DFT results

GGA-PBEsol gives CuHg(SeO3)2 in P2_1/c a heat of formation of -0.7 eV atom⁻¹.
r²SCAN predicts that beta-cadmium tellurite has a calculated energy band gap of 3.0 eV. Experiment gives CdTeO3 (phase not stated) a band gap of 3.9 eV (direct).
GGA-PBEsol gives MgTe2O5 in Pbcn an electronic contribution to the dielectric constant of 4.71.
BLYP gives cubic scandium(III) oxide an atomic volume of 12 Å³/atom. Experimentally, it has a volume of 11.89 Å³/atom (296 K, diffraction).